First-principles data

At the r²SCAN level, LaYSc2 in Cmmm shows a ρ × λ (worst axis) of 18.0 ×10⁻¹⁶ Ω m². According to r2SCAN+rVV10, Ba5PbI4 in I4/m has a lead electric field gradient (V_zz) of 10.9 ×10²¹ V/m², a Pb quadrupolar asymmetry parameter η_Q of 0.00, an iodine electric field gradient (V_zz) of 2.01 ×10²¹ V/m², an I quadrupolar asymmetry parameter η_Q of 0.97, an I quadrupolar coupling magnitude of 33.4 MHz and a highest nuclear quadrupole resonance frequency of iodine of 8.88 MHz. At the r2SCAN+rVV10 level, TlAg2AlSe4 in I-4 shows a mean atomic volume of 26.4 A^3/atom. According to r²SCAN, Rb3NpO4(OH)2·H2O in P21/c has a neptunium electric field gradient (V_zz) of -68.4 ×10²¹ V/m² and a Np quadrupolar asymmetry parameter η_Q of 0.09. According to r²SCAN, Ca5Al5Sn in P-6m2 has a calcium 3d density of states at the Fermi energy per eV per calcium atom of 0.30, an aluminum 3p density of states at the Fermi energy per eV per aluminum atom of 0.34, a tin 5s density of states at the Fermi energy per eV per tin atom of 0.017 and a tin 5p density of states at the Fermi energy per eV per tin atom of 0.45. According to r²SCAN, Fe4Pd3Pt2 in C2/m has a d_NN(Fe–Pt) of 2.64 Å and a d_NN(Fe–Pd) of 2.65 Å. According to r²SCAN, Mg3In4Sn4 in C2/m has a C11 of 60.2 GPa, a C12 of 40.3 GPa, a C13 of 26.7 GPa, a C22 of 68.5 GPa, a C23 of 24.5 GPa and a C33 of 100 GPa. At the r²SCAN level, Sc3Si in P42/n shows an average Bader volume per Sc atom of 17.4 Å³ and an average Bader volume per Si atom of 34.0 Å³. At the r²SCAN level, ordered Ni3Sn0.25Ge0.75 in P4/mmm shows a calculated energy band gap of 0.00 eV. At the r²SCAN level, Sc5Ga2Si in I4/mcm shows a net magnetization of 0.12 μB/atom. At the r²SCAN level, Y2Pd5Au in Pbam shows a plasma frequency ω_p of 3.97 eV, a square root of the mean-square Fermi velocity of 7.58 ×10⁵ m/s, a product of electrical resistivity ρ and carrier mean free path λ of 24.9 ×10⁻¹⁶ Ω m², a smallest intraband plasma frequency of 3.43 eV, an ω_p,max of 4.27 eV and a ρλ product along the best axis of 21.8 ×10⁻¹⁶ Ω m². At the r²SCAN level, BiInF6 in R-3 shows a ΔE_f of -2.66 eV per atom. At the r2SCAN+rVV10 shifted to the HSE06 gap level, Li2CeSnCl8 in P-1 shows a refractive index at 589 nm at 3° to the c axis of 0.19, a principal refractive index at 589 nm (17° from a) of 1.62 and a refractive index at 589 nm for light polarized at 34° to b of 1.91. At the r2SCAN+U level, LiCrGe2O6 pyroxene shows an O 2p orbital occupancy per atom of 5.0 and an oxygen 2p band centre (filled states only, valence band top at zero) of -3.39 eV. At the r²SCAN level, yttrium tantalate in P21/c shows a G-modulus of 93.2 GPa, an elastic modulus of 241 GPa, a Poisson's ratio ν of 0.29, a crystal density of 7.06 g/cc, a hydrostatic bulk modulus of 189 GPa and a universal anisotropic index of 2.0. As measured, YTaO4 (P2/c) has a Young's modulus of 182 GPa (film, nanoindentation). As measured, YTaO4 (phase not stated) has a density of 7.5 g/cm³ (Nb-activated phosphor). According to r²SCAN, Fe2Sb in I4/mmm has a shortest Fe–Fe distance of 2.48 Å and a d_NN(Fe–Sb) of 2.73 Å. At the r²SCAN level, Tm3InN in Pm-3m shows an average Tm Bader charge of 1.41 e, an average In Bader charge of -2.19 e and an average N Bader charge of -2.04 e. At the r²SCAN level, CaIrSi2 in Cmcm shows a mean atomic volume of 18.3 A^3/atom. At the r²SCAN level, Nb3Ru in P4/mmm shows a Nb 4d orbital occupancy per atom of 4.2, a barycentre of the filled part of the Nb 4d band referenced to the Fermi energy of -2.26 eV, a Ru 4d orbital occupancy per atom of 7.2 and a barycentre of the filled part of the Ru 4d band referenced to the Fermi energy of -2.93 eV. At the r²SCAN level, Pd5ZnSb in P4/mmm shows a G-modulus of 49.5 GPa, an elastic modulus of 134 GPa, a Poisson's ratio ν of 0.35, a crystal density of 10.4 g/cc, a hydrostatic bulk modulus of 152 GPa and a universal anisotropic index of 1.4. At the r²SCAN level, SrCaCuAu in Amm2 shows a wavelength of the dip in reflectivity of 630 nm and a dip reflectance of 50 %. At the r²SCAN level, ScMg5Ag6 in Immm shows a G-modulus of 31.1 GPa, an elastic modulus of 81.5 GPa, a Poisson's ratio ν of 0.31, a crystal density of 6.11 g/cc, a hydrostatic bulk modulus of 72.2 GPa and a universal anisotropic index of 2.0. According to r²SCAN, YSn in Cmcm has an interband ε_2 at 0.5 eV of 13, an interband ε_2 at 0.75 eV of 23, an interband ε_2 at 1 eV of 20, an interband ε_2 at 1.25 eV of 18, an interband ε_2 at 1.5 eV of 13 and an interband ε_2 at 2 eV of 15. At the r²SCAN level, Ba2Zn3Ga5 in Ibam shows an average Bader volume per Ba atom of 26.0 Å³, an average Bader volume per Zn atom of 19.4 Å³ and an average Bader volume per Ga atom of 21.9 Å³. According to r²SCAN, LaRu2Sn2B in P4/mmm has a density of states at the Fermi energy including spin-orbit interaction of 0.37 per eV per atom. At the r²SCAN level, In6Ga7 in R-3m shows a mean atomic volume of 22.0 A^3/atom. According to r²SCAN, NiPdPt in Cmcm has a nickel 3d density of states at the Fermi energy per eV per nickel atom of 0.93, a palladium 4d density of states at the Fermi energy per eV per palladium atom of 0.60 and a platinum 5d density of states at the Fermi energy per eV per platinum atom of 0.61. At the r²SCAN level, Zr2Mo3Mn in R-3m shows a G-modulus of 65.3 GPa, an elastic modulus of 173 GPa, a Poisson's ratio ν of 0.33, a crystal density of 8.20 g/cc, a hydrostatic bulk modulus of 166 GPa and a universal anisotropic index of 0.15. At the r²SCAN level, CeOs2B2 in Fddd shows a B 2p orbital occupancy per atom of 2.4 and a barycentre of the filled part of the B 2p band referenced to the Fermi energy of -3.79 eV. At the r²SCAN level, Sr2PtAg3 in Cm shows a strontium 4d density of states at the Fermi energy per eV per strontium atom of 0.35, a platinum 5d density of states at the Fermi energy per eV per platinum atom of 0.19 and a silver 4d density of states at the Fermi energy per eV per silver atom of 0.029. At the r²SCAN level, Pd12In3Bi in P4/mmm shows an absorption cross section per particle volume (C_abs/V) for a small sphere immersed in water, 400 to 700 nm of 14 μm²/μm³ and an absorption cross section per particle volume (C_abs/V) for a small sphere immersed in water, 700 to 1350 nm of 3.3 μm²/μm³. At the r²SCAN level, CrFe3 in Immm shows a CIE L* of 79, a CIELAB a* of 2, a CIE 1976 b* coordinate of -1 and a CIELAB chroma C* of 2.